Calculated properties

Task: estimate the r2SCAN+SOC result for Sr3Ag2Mg2P4 [P-3m1].
Answer: volume 23.3 Å³ per atom

Q: What does GGA-PBEsol give for Nb3Mo3RuCu [Pmm2]?
A: The volume is 15.5 Å³ per atom.

Task: estimate the HSE06 hybrid DFT result for ZrNiSi [Imma].
Answer: volume 14.2 Å³ per atom

Task: estimate the r2SCAN+SOC result for Sc3Sb2Te [P-3m1].
Answer: volume 25.5 Å³ per atom

Task: estimate the r2SCAN meta-GGA result for CdSc2SeTe3 [P1].
Answer: volume 35.6 Å³ per atom

Task: estimate the BEEF-vdW result for NbSiC2 [P63mc].
Answer: volume 12.4 Å³ per atom

Q: What does r2SCAN meta-GGA give for α-V2O5 [Pmmn] ((001) biaxial strain, ε = +0.5%)?
A: The volume is 12.7 Å³ per atom.
As measured, unstrained V2O5 (Pmmn) has a volume of 12.91 Å³/atom (diffraction).

Task: estimate the r2SCAN+SOC result for V4SiSnC2 [P-6m2].
Answer: volume 12.3 Å³ per atom